With PBEsol+D3, we obtain for orthorhombic silicon disulfide (biaxially strained by -1.5% in the (010) plane) (remark: doubtful: it relaxed to a cell whose proportions differ from the given one's by over 8%) a cell volume per atom of 22.5 Å^3/atom. Experiment gives unstrained SiS2 (Ibam) a volume of 24.96 Å³/atom (diffraction). With GFN1-xTB (tight binding), we obtain for Si3Ge5 [R3m] (+3% biaxial strain in the (0001) plane) a cell volume per atom of 24.4 Å^3/atom. With PBEsol, we obtain for VW2Si6 [Immm, orthorhombic] (under 8 GPa pressure) a cell volume per atom of 12.7 Å^3/atom. Calculations on ZnAl2SnN4 [Pm, monoclinic] with r2SCAN yield a cell volume per atom of 11.9 Å^3/atom. Calculations on ordered CdS0.8Se0.2 [I4/m, tetragonal] (-1% uniaxial deformation along [001]) with r2SCAN yield a cell volume per atom of 20.8 Å^3/atom. Calculations on L1₂-ordered Pt3Ag with N12-SX yield a cell volume per atom of 15.6 Å^3/atom. When Pt3Ag (Pm-3m) is measured, the volume is 14.83 Å³/atom (diffraction). Calculations on ordered SnTe0.2Se0.8 [C2/m, monoclinic] (under 3 GPa pressure) with PET-OMAD-S (machine-learned potential) yield a cell volume per atom of 25.8 Å^3/atom. Calculations on SnTiSe4 [P-42c, tetragonal] (under 1.5 GPa pressure) with PBEsol yield a cell volume per atom of 26.4 Å^3/atom.